PBEsol predicts that Ga3Ni2 (#164) has a density of states within about 0.2 eV of the Fermi level of 0.282 states/eV per atom, a shear modulus (Hill average) of 76.59 GPa, a Young's modulus (Hill average) of 195.1 GPa, an elastic constant C11 of 239.8 GPa, an elastic constant C12 of 100.1 GPa and an elastic constant C13 of 76.91 GPa.
WC predicts that AlB2-type zirconium diboride has a density of states within about 0.2 eV of the Fermi level of 0.104 states/eV per atom.
revPBE predicts that NbPt (#194) (on the lattice of NbCu) has a density of states within about 0.2 eV of the Fermi level of 0.961 states/eV per atom and a mean Fermi velocity of 3.655 10⁵ m/s.
LAK gives CaPd2Si2 (#139) a density of states within about 0.2 eV of the Fermi level of 0.493 states/eV per atom.
PBEsol gives B1 niobium monocarbide a density of states within about 0.2 eV of the Fermi level of 0.361 states/eV per atom, a mean Fermi velocity of 8.204 10⁵ m/s, a shear modulus (Hill average) of 213.7 GPa, a Young's modulus (Hill average) of 524.9 GPa, an elastic constant C11 of 718.8 GPa and an elastic constant C12 of 123.3 GPa. Experimentally, it has a shear modulus of 198 GPa (room-temperature experiment of Brown et al. 1966), a Young's modulus of 580 GPa, a C11 of 620 GPa (rock salt, single crystal) and a C12 of 200 GPa (rock salt, single crystal).
PBEsol predicts that RuAu (P-6m2) has a density of states within about 0.2 eV of the Fermi level of 1.508 states/eV per atom, a mean Fermi velocity of 3.265 10⁵ m/s, a shear modulus (Hill average) of 63.72 GPa, a Young's modulus (Hill average) of 175.9 GPa, an elastic constant C11 of 351.3 GPa and an elastic constant C12 of 227.0 GPa.
PBE+D3(BJ) predicts that AgAl3 (P-3m1) has a density of states within about 0.2 eV of the Fermi level of 0.333 states/eV per atom and a mean Fermi velocity of 10.70 10⁵ m/s.
optB88-vdW predicts that WB (tungsten monoboride) (#187) has a density of states within about 0.2 eV of the Fermi level of 0.891 states/eV per atom and a mean Fermi velocity of 4.069 10⁵ m/s.